[DFT-LDA] cubic TaCo2 (space group No. 227) (remark: doubtful): E_form = -0.31 eV/atom
[DFT-LDA] hexagonal boron nitride (remark: doubtful): harmonic mean of the directional hole effective masses = 0.894 mₑ
[DFT (PBE)] rhombohedral scandium(III) fluoride (space group No. 167): ρ = 2.515 g/cm3, average distance from each atom to its closest neighbor = 2.035 Å, length of lattice vector a = 5.751 Å, c-axis length = 14.10 Å, ⟨d_NN⟩ (Sc site, 6-fold coordination) = 2.035 Å [lab value: density = 2.62 g/cm³]
[DFT (PBE)] AuI (space group P63mc) (remark: without LO-TO splitting): highest optical phonon frequency at Γ = 117 1/cm
[optB88-vdW] AlB2-type niobium diboride (space group No. 191), ε_biax = +1.2% in the (0001) plane: lowest zone-centre optic mode frequency (negative when imaginary) = 399.1 1/cm
[SevenNet-l3i5 (machine-learned potential)] monoclinic MgCd3ZnTe5 (space group No. 8), ε_biax = +1% in the (001) plane: strain energy per atom = 0.978 meV atom⁻¹, average in-plane stress (tensile positive) = 0.450 GPa
[DFT (PBE)] Si3Sn (space group P-4m2), +1.6% biaxial strain in the (001) plane: length of lattice vector a = 4.128 Å, c-axis length = 5.717 Å, ρ = 3.461 g/cm3, average distance from each atom to its closest neighbor = 2.473 Å, shortest center-to-vertex distance in the Sn coordination polyhedron = 2.594 Å, maximum distance from Sn to its first-shell neighbors = 2.594 Å
[DFT (PBE)] tetragonal WTi2 (space group No. 139): V/N = 16.7 Å3/atom
[r2SCAN meta-GGA] hexagonal Be3Sn (space group No. 187): V/N = 14.3 Å3/atom
[DFT (PBE)] NaCl-type rubidium bromide, ε_biax = -1.5% in the (110) plane (remark: without LO-TO splitting): highest optical phonon frequency at Γ = 87 1/cm [lab value: RbBr (Fm-3m): highest zone-centre phonon = 88 cm⁻¹ (film, far-infrared transmission)]
[DFT (PBE)] trigonal HfSi3C4 (space group No. 156) (remark: doubtful: it includes the strain energy of another functional's geometry): E_form = -0.14 eV/atom
[DFT (PBEsol)] trigonal CdSiCS (space group No. 156): V/N = 15.5 Å3/atom
[DFT (PBEsol)] rhombohedral GaInO3 (space group No. 161): lowest zone-centre optic mode frequency (negative when imaginary) = 133.7 1/cm, average electronic part of the relative permittivity = 4.784
[DFT (PBE)] Pb2ZrSnO6 (space group Amm2): E_form = -1.95 eV/atom
[HSE06@PBE] thallium thiogallate (TlGaS2), free-standing 2D crystal, in the TlGaSe2 lattice (remark: doubtful): electron affinity χ = 4.81 eV
[DFT (PBE)] hexagonal ScGaGe (space group No. 194): electronic DOS in a window of about ±0.2 eV centered on the Fermi energy = 0.579 states/eV per atom
[DFT-LDA] rhombohedral indium metal (In) (space group No. 166): calculated E_g = 0.00 eV [lab value: In (phase not stated): band gap = 0 eV (a metal, no gap)]
[HSE06 hybrid DFT] orthorhombic YScAl2O6 (space group No. 44): calculated min. direct gap = 5.647 eV
[DFT (PBEsol)] rhombohedral RuCoSi4 (space group No. 166): V/N = 13.6 Å3/atom
[PET-OMat-S (machine-learned potential)] tetragonal NaAlSi (space group No. 129), ε_biax = +2.25% in the (001) plane: lowest zone-centre optic mode frequency (negative when imaginary) = 110.7 1/cm
[DFT (PBEsol)] rhombohedral Na2BiNbO6 (space group No. 146), in the Na2TaNbO6 lattice (remark: doubtful): harmonic mean of the directional hole effective masses = 4.782 mₑ
[PBE+D3(BJ)] 1T-TaS2 (space group P-3m1): electronic DOS in a window of about ±0.2 eV centered on the Fermi energy = 0.473 states/eV per atom, average v_F = 5.506 10⁵ m/s
[MACE-MPA-0 (machine-learned potential)] hexagonal YAuO2 (space group No. 194), ε_biax = +1.5% in the (0001) plane: V/N = 17.4 Å3/atom
[revTPSS] tetragonal ScInAl2N4 (space group No. 82) (remark: doubtful: it includes the strain energy of another functional's geometry): E_form = -1.05 eV/atom
[PBE+D3(BJ)] In3GaSe3S (space group P3m1), at 4 GPa: V/N = 24.6 Å3/atom
[r2SCAN+rVV10] trigonal WMo2N3 (space group No. 164): electronic DOS in a window of about ±0.4 eV centered on the Fermi energy = 0.454 states/eV per atom
[optB88-vdW] hexagonal SiGe (space group No. 194): bulk elastic modulus = 60 GPa
[DFT (PBE)] calcite-type manganous carbonate, AFM stacking of FM (0001) layers: net magnetization = 0.00 Bohr magnetons per atom
[SevenNet-l3i5 (machine-learned potential)] H2CdGeO4 (space group Pm): polycrystalline shear modulus in the Voigt-Reuss-Hill approximation = 53.34 GPa, VRH Young's modulus = 138.3 GPa
[DFT (PBEsol)] cubic MoRuSi (space group No. 216): lowest zone-centre optic mode frequency (negative when imaginary) = 230.9 1/cm
[PBE+D3(BJ)] α-lithium aluminium oxide, ε_biax = -1% in the (0001) plane: calculated min. direct gap = 6.803 eV
[DFT (PBEsol)] β-Si3N4 (space group P63/m), -1.5% uniaxial strain along [0001]: harmonic mean of the directional hole effective masses = 1.051 mₑ, strain energy per atom = 3.786 meV atom⁻¹, uniaxial stress σ (positive in tension) = -7.649 GPa